Simulation summary

1. InGa3O6 (space group R3), -1.5% biaxial strain in the (0001) plane: HSE06@PBE computed VBM–CBM gap 4.25 eV; vs observed: In0.5Ga1.5O3 (alloy, monoclinic beta-Ga2O3 type (dominant), C2/m): band gap = 4.55 eV (film)
2. SiSSe, sheet: HSEsol computed VBM–CBM gap 1.36 eV
3. ordered Ba0.5Ca0.5Sb2 (space group Pm, monoclinic), -0.8% equibiaxial strain in (001): PBEsol computed VBM–CBM gap 0.00 eV
4. Sr2RuSnO6 (space group P4/mcc, tetragonal): PBE computed VBM–CBM gap 0.00 eV